r2SCAN+D3 gives ScOs₂ (No. 194) a formation energy of -0.42 eV per atom. rev-vdW-DF2 gives LuCoC₂ (No. 38) a lattice constant a of 3.416 Å, a lattice constant b of 4.461 Å and a lattice constant c of 5.924 Å. Experiment gives it a = 3.423, b = 4.489, c = 5.992 Å (orthorhombic CeNiC2-type, 298 K, Amm2 setting, single crystal XRD, on the paper's own axes). PBEsol gives Ni31Si12 (P321) a formation energy of -0.55 eV per atom. Experiment gives it a formation enthalpy of -1850 kJ/mol, or -0.4459 eV/atom. PBE gives SrGa₂S₄ (No. 70) a lattice constant a of 12.350 Å, a lattice constant b of 20.758 Å and a lattice constant c of 21.215 Å. Experimentally, SrGa2S4 (Fddd) has a = 12.222, b = 20.501, c = 20.843 Å (orthorhombic layered, single crystal, 293 K, Fddd setting, single-crystal XRD, on the paper's own axes). PET-MAD (a learned potential that was trained on r2SCAN), at its own relaxed structure and not DFT's gives cuprostibite (Cu₂Sb) a volume of 16.1 Å³ per atom. When it is measured, the volume is 16.28 Å³/atom (diffraction). an optimally tuned hybrid predicts that layered LiCoO₂ (No. 166) (geometry: r2SCAN+U) has a theoretical band gap of 2.90 eV. MS2 gives Ba₄Ag₃Ge₂₀ (No. 223) a volume of 23.2 Å³ per atom. When Ba4Ag3Ge20 (Pm-3n) is measured, the volume is 23.59 Å³/atom (diffraction). HSE06+D3 gives BaCuTeF (No. 129) a lattice constant a of 4.357 Å and a lattice constant c of 9.209 Å. In experiments on it, a = 4.43, c = 9.371 Å (cell quoted from ICSD entry 245624).